{"compound": "β-InSe", "space_group": "P6_3/mmc, hexagonal", "system": "2D sheet, 1-layer slab", "method": "LDA", "computed lowest direct band-gap energy E_dir [eV]": 1.526, "experiment": "bulk InSe (P63/mmc): band gap 1.28 eV"}
{"compound": "γ-In2S3", "space_group": "P-3m1", "system": "sheet, 2 layers", "method": "PBE+D3(BJ)", "computed lowest direct band-gap energy E_dir [eV]": 0.975, "experiment": "bulk In2S3 (β, I41/amd): smallest direct gap 2.03 eV (300 K, optical)"}
{"compound": "GaAlAs2", "space_group": "Pmc21", "method": "PBEsol+D3(BJ)", "computed lowest direct band-gap energy E_dir [eV]": 0.941}
{"compound": "(010) Na2CoGaO4 surface", "space_group": "C2/m, monoclinic", "system": "thickness t = 5.9 Å", "method": "HSE06", "computed lowest direct band-gap energy E_dir [eV]": 3.019}
{"compound": "(11-20) Ge3SSeTe surface", "space_group": "P3m1, trigonal", "system": "thickness t = 6.0 Å", "method": "PBEsol", "remark": "doubtful: the cells may differ in a second way, such as a distortion that only some of them made, so their differences needn't come from the stated change", "computed lowest direct band-gap energy E_dir [eV]": 0.552}
{"compound": "(001) cubic ZrOS surface", "system": "thickness t = 5.7 Å", "method": "HSE06@PBE", "computed lowest direct band-gap energy E_dir [eV]": 3.721}
{"compound": "(010) ordered CdS0.25Se0.75 surface", "space_group": "Cm, monoclinic", "system": "thickness t = 4.3 Å", "method": "revPBE+D3(BJ)", "computed lowest direct band-gap energy E_dir [eV]": 2.504}
{"compound": "(11-20) ordered In0.4Ga0.6P surface", "space_group": "R3m, rhombohedral", "system": "thickness t = 7.9 Å", "method": "rSCAN", "computed lowest direct band-gap energy E_dir [eV]": 1.938, "experiment": "In0.4Ga0.6P (alloy, F-43m): band gap 1.85 eV (approximate; 30-35 nm film made by In ion implantation of GaP(111) and annealing)"}
{"compound": "(11-20) ordered In0.5Al0.5P0.5As0.5 surface", "space_group": "R3m, rhombohedral", "system": "thickness t = 10.3 Å", "method": "HSE06", "computed lowest direct band-gap energy E_dir [eV]": 1.841}
{"compound": "ScAlO3", "space_group": "R3c, rhombohedral", "method": "PBE", "computed lowest direct band-gap energy E_dir [eV]": 4.847}
{"compound": "(11-20) ordered Mg0.5Zn0.5S0.5Se0.5 surface", "space_group": "P3m1, trigonal", "system": "thickness t = 4.1 Å", "method": "HSEsol", "computed lowest direct band-gap energy E_dir [eV]": 4.066}
{"compound": "(11-20) Tl3Cl2I surface", "space_group": "P-6m2, hexagonal", "system": "thickness t = 9.2 Å", "method": "PBE0@PBE", "computed lowest direct band-gap energy E_dir [eV]": 4.053}
{"compound": "MnS2", "space_group": "P-1, triclinic", "method": "LDA", "computed lowest direct band-gap energy E_dir [eV]": 0.318}
{"compound": "In3GaSe4", "space_group": "Cm", "system": "sheet, 1 layer", "method": "HSE06@PBE", "computed lowest direct band-gap energy E_dir [eV]": 2.388}
{"compound": "Cs3HF2", "space_group": "Immm, orthorhombic", "method": "PBEsol", "computed lowest direct band-gap energy E_dir [eV]": 3.337}
{"compound": "ordered InTe0.25Se0.25S0.5", "space_group": "Cm, monoclinic", "system": "2D sheet, 2-layer", "method": "HSE06@PBE", "computed lowest direct band-gap energy E_dir [eV]": 1.825}